HSE06 run on MoMgO4 (I41/amd, tetragonal), fixed MgCrO4 cell finished: theoretical energy gap = 4.98 eV; vs measured: unstrained MoMgO4 (C2/m): band gap 4.97 eV (single crystal, optical absorption edge)
PBE run on half-Heusler CoTiSb, (111) biaxial strain, ε = +2.4% finished: theoretical energy gap = 0.84 eV
LDA run on Re2TiTa (P2/m, monoclinic), (001) biaxial strain, ε = -0.5% finished: theoretical energy gap = 0.00 eV
HSE06@PBE run on ordered Hf0.25Zr0.75O2 (Pmm2, orthorhombic), (001) biaxial strain, ε = +3% finished: theoretical energy gap = 5.54 eV
r2SCAN+rVV10 run on CuMg2GeO4 (Cm, monoclinic) finished: theoretical energy gap = 0.00 eV
B3LYP run on NaLiGa2Se4 (C2221), +1.5% uniaxial strain along [010] finished: theoretical energy gap = 3.16 eV
PBE run on NiTi7Si8 (Cm, monoclinic), (001) biaxial strain, ε = -3% finished: theoretical energy gap = 0.00 eV
AM05 run on GaP (R-3m, rhombohedral), (11-20) biaxial strain, ε = -1% finished: theoretical energy gap = 0.85 eV; vs measured: unstrained GaP (zinc blende, F-43m): band gap 2.26 eV (indirect)
PBEsol run on open-framework Si (Si24), -2.4% uniaxial strain parallel to [010] finished: theoretical energy gap = 0.29 eV; vs measured: unstrained Si (orthorhombic o-Si24 (CAS zeolite type), Cmcm): band gap 1.3 eV (quasidirect, approximate)
PBE0 run on ordered Mg0.5Zn0.5Se (R3m, rhombohedral) finished: theoretical energy gap = 3.43 eV
GLLB-SC run on ZnCd2Se3 (I-4m2, tetragonal) finished: theoretical energy gap = 1.42 eV; vs measured: ZnCd2Se3 (alloy, P63mc): band gap 1.99 eV (295 K, photoluminescence)
PBE+D3(BJ)+U run on CuCl (Fm-3m) finished: theoretical energy gap = 2.13 eV; vs measured: CuCl (F-43m): band gap 3.4 eV (direct)